Task: estimate the PET-MAD-S 1.6 (machine-learned potential) result for PbSnO3 in I4/m (at 5 GPa).
Answer: volume per atom 15.3 Å³/atom
As measured, PbSnO3 (Fd-3m) at ambient pressure has a volume of 15.39 Å³/atom (diffraction).

Task: estimate the optB88-vdW result for monoclinic Ge2Ni3Si2Zr in Pm (+3.6% shear strain between [010] and [100]).
Answer: density of states within about 0.2 eV of the Fermi energy 0.391 states/eV per atom

Q: What does DFT-HSE06 give for tetragonal FeGa3Rh2 in P4/mmm?
A: The softest optical mode frequency at q = 0 (negative if unstable) is 95.91 cm⁻¹.

Task: estimate the vdW-DF-C09 result for tetragonal CrSe6W in P4/nmm.
Answer: density of states within about 0.4 eV of the Fermi energy 0.762 states/eV per atom, spin polarization ratio near the Fermi energy 39.51 % and maximum site-projected spin moment 1.198 Bohr magnetons

Task: estimate the DFT-HSE06 result for trigonal B2CaF2O3 in P31m.
Answer: bulk elastic modulus 77 GPa

Task: estimate the Stillinger-Weber (force field) result for hexagonal S2SeZn3 in P63mc (at 2 GPa).
Answer: volume per atom 20.4 Å³/atom

Q: What does DFT-HSE06 give for Sc2LiGa2 in P4/mbm?
A: The density of states within about 0.2 eV of the Fermi energy is 0.564 states/eV per atom.

Task: estimate the DFT (LDA) result for V2Ni7 in C2/m (on the lattice of Ta2Ni7).
Answer: density of states within about 0.2 eV of the Fermi energy 1.127 states/eV per atom

Q: What does TASK give for WTiS4 in P-6m2?
A: The density of states within about 0.2 eV of the Fermi energy is 0.270 states/eV per atom.

Q: What does DFT-PBEsol give for monoclinic Ag2Co2Ru3 in C2/m?
A: The formation energy per atom is 0.39 eV atom⁻¹.

Q: What does DFT-r2SCAN give for trigonal F6NiTl2 in P-3m1 (on the lattice of PdTl2F6)?
A: The nearest-neighbor distance averaged over all atoms is 2.062 angstrom and the mean Ni-site bond distance (CN = 6) is 1.801 angstrom.

Task: estimate the DFT-HSE06 result for tetragonal Ga4Ru2TaTi in P4mm (on the lattice of TiTaRu2Al4).
Answer: calculated energy gap 0.00 eV

Q: What does DFT-PBEsol give for Zr2WRu3Si3 in Amm2?
A: The formation energy per atom is -0.75 eV atom⁻¹.

Q: What does DFT-r2SCAN give for tetragonal CdCs2MgP2 in P-4m2 (remark: doubtful)?
A: The harmonic mean of the directional hole effective masses is 0.661 m0.

Task: estimate the r²SCAN+rVV10 result for rhombohedral SbTe6Ti3 in R-3 (remark: doubtful: it includes the strain energy of another functional's geometry).
Answer: formation energy per atom -0.59 eV atom⁻¹

Q: What does optPBE-vdW give for SnSeTe in P1?
A: The density of states within about 0.4 eV of the Fermi energy is 0.509 states/eV per atom.

Q: What does DFT-r2SCAN give for orthorhombic MoNbTaW in Cmmm?
A: The volume per atom is 16.8 Å³/atom.

Q: What does DFT-HSE06 give for trigonal As2Cd2CsK in P3m1 (remark: doubtful: the gap is so narrow that the bands may be inverted)?
A: The harmonic mean of the directional hole effective masses is 0.156 m0.

Task: estimate the optB88-vdW result for orthorhombic Au2InSn in Pmmn (started as Pmmn) (remark: doubtful: it includes the strain energy of another functional's geometry).
Answer: formation energy per atom -0.11 eV atom⁻¹

Q: What does DFT-PBEsol give for antiperovskite Ba3OSn (+3% uniaxial strain along [001], other dimensions held)?
A: The calculated energy gap is 0.00 eV.

Q: What does PET-OMAD-S (machine-learned potential) give for trigonal MgO6W2 in P-31m (remark: without LO-TO splitting)?
A: The highest phonon wavenumber at q = 0 (without LO–TO splitting) is 683 cm⁻¹.

Q: What does r²SCAN+D3(BJ) give for orthorhombic C4H3F2N in Pbca (at 3 GPa) (remark: doubtful)?
A: The shortest F–X distance (X in the first shell) is 1.338 angstrom, the d_max from F to its first coordination shell is 1.345 angstrom and the volume strain ε_V is -13.11 %.

Task: estimate the DFT-r2SCAN result for monoclinic AgBiCuK4Sb in Cm (+1% uniaxial strain along [001]).
Answer: calculated energy gap 1.30 eV

Q: What does DFT-r2SCAN give for tetragonal Ag2S4SiZn in I-4 (-3% biaxial strain in the (001) plane)?
A: The volume per atom is 20.4 Å³/atom.